First-principles data

Compound, Space group, System, Theory, Result, experimental value
cubic AlAgCoIr, "F-43m, #216", -, RPBE, volume 14.7 Å³/atom, -
rhombohedral GeSi13, "R3m, #160", +3.6% biaxial strain in the (0001) plane, Tersoff (force field), "energy relative to the unstrained cell 32.74 meV/atom; mean in-plane stress, positive in tension 6.871 GPa", -
tetragonal NbVO4, "P-4m2, #115", -, SCAN, volume 10.0 Å³/atom, -
orthorhombic Ge3Si7, "Imm2, #44", +3% biaxial strain in the (001) plane, Tersoff (force field), "energy relative to the unstrained cell 16.41 meV/atom; mean in-plane stress, positive in tension 4.094 GPa", -
monoclinic TiZr2Hf3N6, "Cm, #8", +1% uniaxial strain along [100], RPBE, density of states within about 0.4 eV of the Fermi level 0.347 states/eV per atom, -
cubic Ga4O, "P-43m, #215", -, rev-vdW-DF2, density 5.496 g/cm³; mean distance to the nearest neighbour 2.037 Å; lattice constant a 4.466 Å; mean distance from the O site to its 4 nearest neighbours 2.037 Å, -
CaF2-type PtAl2, -, -, r²SCAN, density of states within about 0.2 eV of the Fermi level 0.378 states/eV per atom; mean Fermi velocity 10.34 10⁵ m/s; shear modulus (Hill average) 44.59 GPa; Young's modulus (Hill average) 121.2 GPa; elastic constant C11 193.0 GPa; elastic constant C12 118.5 GPa, -
cubic ZnMgAl4O8, "F-43m, #216", -1% biaxial strain in the (111) plane, GGA-PBE, lattice constant a 8.131 Å; density 4.023 g/cm³; mean distance to the nearest neighbour 1.928 Å; shortest distance from Al to its first shell of neighbours 1.918 Å; longest distance from Al to its first shell of neighbours 1.933 Å; strain normal to the (111) plane 0.513 %, -
monoclinic GeSi2O6, "C2, #5", -, rigid-ion Morse (force field), volume 13.7 Å³/atom, -
trigonal ZnHgCdSe3, "P3m1, #156", -, PET-OMat-S+D3(BJ) (machine-learned potential), lowest optical phonon at the zone centre (negative if imaginary) 18.36 cm⁻¹, -
tetragonal CuKH3, "I4/mcm, #140", "+3% biaxial strain in the (001) plane, other dimensions held", HSE, calculated band gap 0.00 eV, -
cubic diindium monoxide (In2O), "Pn-3m, #224", -, PBE+D3(BJ), density of states within about 0.2 eV of the Fermi level 0.507 states/eV per atom, -
Ge2Sc2Te5, P-3m1, P-3m1 order with 14% unlike pairs, GGA-PBE, density of states within about 0.4 eV of the Fermi level 0.213 states/eV per atom, -
anti-Ruddlesden-Popper Ca4Sb2O, "I4/mmm, #139", -1% biaxial strain in the (001) plane, GGA-PBEsol, volume 24.6 Å³/atom, unstrained Ca4Sb2O (I4/mmm): volume 25.53 Å³/atom (diffraction)
orthorhombic GaTlIn2Te4, "I222, #23", -3.6% biaxial strain in the (100) plane, GGA-PBEsol, volume 28.4 Å³/atom, -
NiAs-type MoN, P63/mmc, -0.75% uniaxial strain along [1-100], GGA-PBEsol, mean transverse strain 0.184 %, -